Computed values

Calculations on HfTiAg2 [P21/m] (2 + 2 superlattice) with MACE-MPA-0 (machine-learned potential) (remark: doubtful: it relaxed to a cell whose proportions differ from the given one's by over 8%) yield a formation enthalpy of -0.07 eV per atom.
Calculations on MgTiO3 [Cmcm] with r²SCAN yield a formation enthalpy of -3.16 eV per atom. In experiments on MgTiO3 (R-3), the formation enthalpy is -1570 kJ/mol (298 K, Kubaschewski's thermochemical tables).
With LDA, we obtain for tetragonal Os₄Al [I4/m, tetragonal] (remark: doubtful: it includes the strain energy of another functional's geometry) a formation enthalpy of 0.09 eV per atom.
Calculations on V2AlC MAX phase [P63/mmc] with r²SCAN yield a formation enthalpy of -0.62 eV per atom. As measured, it has a formation enthalpy of -188.3 kJ/mol (298 K, from measured equilibrium temperature).
With LDA+SOC, we obtain for hexagonal Hf₂HgN [P6₃/mmc, hexagonal] (remark: doubtful: it includes the strain energy of another functional's geometry) a formation enthalpy of -1.29 eV per atom.
With r²SCAN, we obtain for BaSe2Te [P-421m] a formation enthalpy of -1.25 eV per atom.
Calculations on tetragonal LaSeF with SevenNet-l3i5 (machine-learned potential) yield a formation enthalpy of -3.02 eV per atom.
With PET-MAD-S 1.6 (machine-learned potential), we obtain for Na2SrCaSb2 [P-4m2] (3 + 3 superlattice) a formation enthalpy of -0.97 eV per atom.
Calculations on cubic Y₃ZnN [Pm-3m, cubic] with rSCAN (remark: doubtful: it includes the strain energy of another functional's geometry) yield a formation enthalpy of -0.97 eV per atom.
With PBEsol, we obtain for Cu2AgIn [Pmmn] a formation enthalpy of 0.01 eV per atom.
With PBEsol+D3(BJ), we obtain for full-Heusler Sr₂AuBi (remark: doubtful: it includes the strain energy of another functional's geometry) a formation enthalpy of -0.90 eV per atom.
Calculations on orthorhombic VZnAlGa [Pmm2, orthorhombic] (4:4 superlattice) with r²SCAN yield a formation enthalpy of -0.18 eV per atom.
Calculations on monoclinic In₂SeSH₂ [Pm, monoclinic] (2:2 superlattice) with PET-OMAD-S+D3(BJ) (machine-learned potential) (remark: doubtful: it relaxed to a cell whose proportions differ from the given one's by over 8%) yield a formation enthalpy of -0.31 eV per atom.
Calculations on Pb5SnSe6 [P4/mmm] with LDA yield a formation enthalpy of -0.50 eV per atom.
With OFR2, we obtain for BaMg2Pt [Cmcm] (remark: doubtful: it includes the strain energy of another functional's geometry) a formation enthalpy of -0.59 eV per atom.
Calculations on hexagonal ZrTe [P-6m2, hexagonal] with RPA@r2SCAN yield a formation enthalpy of -1.06 eV per atom.
With r²SCAN, we obtain for CoPdSi2 [Pmn21] (2 + 2 superlattice) a formation enthalpy of -0.45 eV per atom.
Calculations on tetragonal Nb₆CoRh [P-4m2, tetragonal] (2:2 superlattice) with HSE06 yield a formation enthalpy of -0.14 eV per atom.
Calculations on rhombohedral Hg₄SrAs₂ [R-3m, rhombohedral] with PET-OMAD-S (machine-learned potential) yield a formation enthalpy of -0.21 eV per atom.
With r²SCAN, we obtain for monoclinic HfZrAl₃ [Cc, monoclinic] (2:2 superlattice) a formation enthalpy of -0.53 eV per atom.
Calculations on MnGaB [C2/m] with r2SCAN+rVV10 yield a formation enthalpy of -0.07 eV per atom.
With HSE06, we obtain for orthorhombic PdAg₄ [Immm, orthorhombic] (remark: doubtful: it includes the strain energy of another functional's geometry) a formation enthalpy of -0.07 eV per atom.
With r2SCAN+SOC, we obtain for tetragonal ordered LaPd₂SbAs₀.₅P₀.₅ [P-4m2, tetragonal] (1:1 superlattice) (remark: doubtful: it includes the strain energy of another functional's geometry) a formation enthalpy of -1.02 eV per atom.
Calculations on tetragonal ordered HgSn₀.₅Ge₀.₅AsP [P-4, tetragonal] (2:2 superlattice) with LDA (remark: doubtful: it includes the strain energy of another functional's geometry) yield a formation enthalpy of 0.02 eV per atom.